First-principles data

Formula & Symmetry & Case & Functional & Result & expt. \\
\hline
Nd$_{3}$InN & Pm$\bar{3}$m & - & MACE-MPA-0 (machine-learned potential) & mean atomic volume 25 Å³/atom & volume = 24.70 Å³/atom (diffraction) \\
Ruddlesden-Popper Ba2SnO4 & I4/mmm & (001) surface, 19.8 Å film & PW91 & electron affinity 1.2 eV & - \\